Computed values

- Ga<sub>3</sub>Al<sub>2</sub>N<sub>4</sub>Sb in R3m: HSE06 computed band gap 0.00 eV
- In<sub>2</sub>S<sub>2</sub>Se in I4<sub>1</sub>md: TASK computed band gap 3.07 eV
- BeHgZn2S4 in R3m, -1.5% uniaxial strain along [1-100]: HSE06 computed band gap 1.98 eV
- HfW<sub>2</sub>O<sub>8</sub> (hafnium tungsten oxide) in P-3m1, +1.6% (0001) biaxial strain: DD-r2SCANH computed band gap 6.81 eV
- Al<sub>4</sub>GaN<sub>5</sub> (aluminum gallium nitride) in Immm: DD-PBE0 computed band gap 4.89 eV
- MoCo4Rh2Ga in P4/mmm: HSE06 computed band gap 0.00 eV
- Sc<sub>4</sub>SbS<sub>4</sub> in I4/m: TM computed band gap 0.00 eV
- Ag<sub>2</sub>HgSnS<sub>4</sub> (silver mercury tin sulfide) in I-42m: B1WC computed band gap 0.91 eV [experimental value: Ag2HgSnS4 (orthorhombic): band gap 1.45 eV (77 K)]
- InAsS in P21/m, +2.4% uniaxial strain along [100], other dimensions held: HSE06 computed band gap 0.00 eV
- tetragonal PbTiO<sub>3</sub> in P4mm, uniaxial [100] strain of -1%: DD-r2SCANH computed band gap 3.41 eV
- Ag-Au-In-Sn compound Ag<sub>3</sub>AuInSn in P3m1: HSE06 computed band gap 0.00 eV
- cubic perovskite CsHgF<sub>3</sub>, -1.2% (111) biaxial strain: PBEsol computed band gap 0.49 eV
- Mn-Al compound MnAl in Pm-3m, +0.8% (110) biaxial strain: r2SCAN+SOC computed band gap 0.00 eV
- Pb<sub>3</sub>SrNb<sub>2</sub>O<sub>9</sub> (lead strontium niobium oxide) in P-3m1: r²SCAN computed band gap 3.10 eV
- Co-Cu-Ni compound CoCu<sub>2</sub>Ni in C2/m: HSE03 computed band gap 0.00 eV
- Na<sub>2</sub>In<sub>2</sub>SeTe<sub>3</sub> in C2: HSE06 computed band gap 2.18 eV
- ZnMoN<sub>2</sub> (zinc molybdenum nitride) in P6<sub>3</sub>mc, +1% (10-10) biaxial strain: HSE06 (remark: doubtful) computed band gap 0.46 eV
- Cu<sub>2</sub>TiP<sub>2</sub> (copper titanium phosphide) in P-3m1: WC computed band gap 0.00 eV
- Ir-Pt-Pd compound IrPt<sub>2</sub>Pd in P4/mmm, using the CoPt<sub>2</sub>Pd cell parameters: HSE06 computed band gap 0.00 eV
- Li<sub>2</sub>TlAsCl<sub>6</sub> in R-3: GW (G0W0@HSE06) computed band gap 4.81 eV
- KSbO<sub>2</sub> in C2/c: r²SCAN computed band gap 2.26 eV
- Ta<sub>2</sub>Si (tantalum silicide) in P4/nmm: HSE06 computed band gap 0.00 eV [experimental value: Ta2Si (I4/mcm): band gap 0 eV (metallic, no gap)]
- cubic Sr3AuN (strontium gold nitride) in Pm-3m: r2SCAN+SOC computed band gap 0.00 eV
- Cu<sub>2</sub>GeTe<sub>3</sub> in Imm2, +2% biaxial strain parallel to (010), zero out-of-plane strain: r²SCAN computed band gap 0.00 eV
- Pt-Al-Ga compound Pt<sub>2</sub>AlGa in P4/mmm: HSE06 computed band gap 0.00 eV
- FrAgF<sub>5</sub> (francium silver fluoride) in C2/m, +1% (010) biaxial strain: PBEsol computed band gap 0.00 eV
- La<sub>2</sub>O<sub>2</sub>Te in I4/mmm, uniaxial [110] strain of +2.25%: HSE06 computed band gap 2.70 eV
- Al<sub>4</sub>P<sub>3</sub>Sb in Amm2, uniaxial [100] strain of -1%: B1WC (remark: doubtful) computed band gap 0.97 eV
- Mg<sub>4</sub>MnSe<sub>2</sub>Te<sub>3</sub> in Imm2: HSEsol (remark: not the ground state) computed band gap 2.40 eV
- MoTe<sub>2</sub> (molybdenum telluride) in P6<sub>3</sub>mc: HSE06 computed band gap 1.31 eV [experimental value: MoTe2 (P63/mmc): band gap 0.85 eV (ionic gate spectroscopy)]
- Mg<sub>2</sub>HgZn<sub>5</sub>Se<sub>8</sub> (magnesium mercury zinc selenide) in P3m1, +3% strain along [11-20], no Poisson relaxation: HSE06 computed band gap 1.41 eV
- SrCa<sub>3</sub>S<sub>4</sub> (strontium calcium sulfide) in R-3m: mTASK computed band gap 4.28 eV